We ran MACE-MPA-0+D3(BJ) (machine-learned potential) on an As-on-Se substitution (site 1 of 3) in S2 Se3 Te1 Zn6 (space group P3m1) (1 out of 9) and found that its substitution energy is 1.5 eV. We ran PET-OMat-S (machine-learned potential) on the (010) facet of C3 Nb1 Ta1 V1 (space group Imm2) (4.4 Å thin film) and found that its surface energy is 1.3 J/m². When Si-II is calculated with PBEsol, the volume is 15 Å³ per atom. Experimentally, Si (Fd-3m) has a volume of 20.02 Å³/atom (diffraction). When tetragonal ZrOS is calculated with PBE, the calculated widest gap near the Fermi level is 0.797 eV and the calculated gap between filled and empty levels is 0.797 eV. We ran MACE-MPA-0 (machine-learned potential) on the (0001) surface of dhcp Al (space group P63/mmc) (4.7 Å film) and found that its surface energy is 0.7 J/m². When Al (Fm-3m) is measured, the mean surface energy is 1.14 J/m² (in ultra high vacuum or helium). When a 2D slab of In3 S1 Se2 (space group Cm) (2-layer) is calculated with optB88-vdW, the calculated smallest direct gap is 1.137 eV. When Ti2AlGaO6 (space group R3) is calculated with MACE-MPA-0 (machine-learned potential), the shear modulus (Hill average) is 68.12 GPa, the Young's modulus (Hill average) is 181.5 GPa, the elastic constant C11 is 318.2 GPa, the elastic constant C12 is 175.1 GPa, the elastic constant C13 is 116.9 GPa and the elastic constant C33 is 219.6 GPa. We ran PBE on the (11$\bar{2}$0) facet of As1 K2 Sb1 Sn2 (space group P3m1) (4.3 Å thin film) and found that its surface energy is 0.3 J/m². When L1₂-ordered AgPd$_3$ is calculated with PBE, the transverse speed of sound in a polycrystal is 1.998 km/s and the elastic Debye temperature is 266.6 K. We ran PBE+rVV10L on the (001) facet of bcc Fe (space group Im$\bar{3}$m) (15.6 Å thin film) and found that its calculated band gap is 0.0 eV. In the lab, bulk Fe (Im-3m) shows a band gap of 0 eV (a metal, no gap). When a Zn-on-In substitution (next to 1 As and 3 P) in As1 In3 P2 (space group P3m1) (1 out of 12) is calculated with LDA (remark: doubtful: it includes the strain energy of another functional's geometry), the substitution energy is 0.8 eV. We ran MACE-MPA-0 (machine-learned potential) on Nb1 Si4 Ti1 (space group Amm2) and found that its lowest optical phonon at the zone centre (negative if imaginary) is 123.9 cm⁻¹. When Al1 Ga1 In4 S3 Se3 (space group Cm) is calculated with PBE+D3, the hole mass (harmonic mean over directions) is 0.412 m_e. We ran PBE on a Mg-on-Ti substitution in Al3 Ni1 Pt1 Ti1 (space group Amm2) (25% Mg substitution) and found that its density of states within about 0.4 eV of the Fermi level is 0.518 states/eV per atom. When the (001) facet of face-centered cubic Ru (3.8 Å thin film) is calculated with PBE, the density of states within about 0.2 eV of the Fermi level is 1.908 states/eV per atom. We ran rev-vdW-DF2 on a 2D slab of P1 S3 Zn1 (space group C2/m) (1-layer) and found that its electron affinity is 4.1 eV.